Simulation summary

Calculations on cubic BaFeO3 (Pm-3m) with r²SCAN+U yield a net magnetization of 0.75 T and a spin polarization at the Fermi level of 63 %. Measurements on BaFeO3 (Pm-3m) find a saturation moment per atom of 0.7 μB (cubic perovskite, powder, in a saturating field, magnetisation).
With r²SCAN+U, we obtain for NiMn3Cr2(PO4)6 (P1) a net magnetization of 0.20 T.